Computed values

## BaV₂O₆ (C222), S_O center (site 1 of 5), 1 in 18
DD-RSH-CAM results
theoretical largest spacing between adjacent energy levels near the Fermi level: 4.422 eV
theoretical highest occupied to lowest unoccupied eigenvalue gap: 4.422 eV

## c-Zr3N4 (I-43d)
RS-DDH+SOC results
theoretical largest spacing between adjacent energy levels near the Fermi level: 1.269 eV
theoretical highest occupied to lowest unoccupied eigenvalue gap: 1.269 eV
experimental value: band gap 1.6 eV (cubic (c-Zr3N4))

## NiTaO₄ (I4₁md), Va_O[0] center (next to 2 Ni and 1 Ta), 36-atom cell
hybrid DFT (HSE06) results
theoretical largest spacing between adjacent energy levels near the Fermi level: 0.351 eV
total magnetic moment per cell: 8 μ_B
largest atomic spin magnetic moment: 1.588 μ_B

## Al₂Ge₂O₇ (P2₁/m), In_Ge center (site 1 of 2), 1 in 8
SOGGA11-X results
theoretical largest spacing between adjacent energy levels near the Fermi level: 4.957 eV
theoretical highest occupied to lowest unoccupied eigenvalue gap: 4.957 eV
total magnetic moment per cell: 1 μ_B
largest atomic spin magnetic moment: 0.434 μ_B

## Rb₅AgAs₂ (R3̄m)
hybrid DFT (HSE06) results
theoretical largest spacing between adjacent energy levels near the Fermi level: 1.080 eV
theoretical highest occupied to lowest unoccupied eigenvalue gap: 1.080 eV

## Al2B3N5 (I-4m2), In substituting for B (site 2 of 2), 16.7% In
DFT (r2SCAN) results
theoretical largest spacing between adjacent energy levels near the Fermi level: 3.047 eV
theoretical highest occupied to lowest unoccupied eigenvalue gap: 3.047 eV

## Mg2CdHgTe4 (Amm2)
DFT (LDA) results
theoretical largest spacing between adjacent energy levels near the Fermi level: 0.698 eV
theoretical highest occupied to lowest unoccupied eigenvalue gap: 0.698 eV

## stillwellite-type BaBPO₅, F_O center (next to 1 B and 1 P), 1 in 15
DFT (r2SCAN) results
theoretical largest spacing between adjacent energy levels near the Fermi level: 3.318 eV
theoretical highest occupied to lowest unoccupied eigenvalue gap: 2.155 eV

## α-GeTe
hybrid DFT (HSE06) results
remark: doubtful
theoretical largest spacing between adjacent energy levels near the Fermi level: 0.761 eV
theoretical highest occupied to lowest unoccupied eigenvalue gap: 0.761 eV
experimental value: band gap 0.6 eV (distorted rock salt)

## cinnabar (HgS)
DFT (LDA) results
theoretical largest spacing between adjacent energy levels near the Fermi level: 1.523 eV
theoretical highest occupied to lowest unoccupied eigenvalue gap: 1.523 eV
experimental value: band gap 2.1 eV (cinnabar (alpha), direct)

## ordered In₁.₅Al₀.₅O₃ (R3̄), Cd_Al center (site 1 of 2), 1 in 4
DD-r2SCANH results
theoretical largest spacing between adjacent energy levels near the Fermi level: 2.634 eV
theoretical highest occupied to lowest unoccupied eigenvalue gap: 0.000 eV
total magnetic moment per cell: 1 μ_B
largest atomic spin magnetic moment: 0.116 μ_B

## 2H-BaNiO3 (P63/mmc), Si substituting for O, 1 in 18
DFT (r2SCAN) results
theoretical largest spacing between adjacent energy levels near the Fermi level: 0.653 eV
theoretical highest occupied to lowest unoccupied eigenvalue gap: 0.397 eV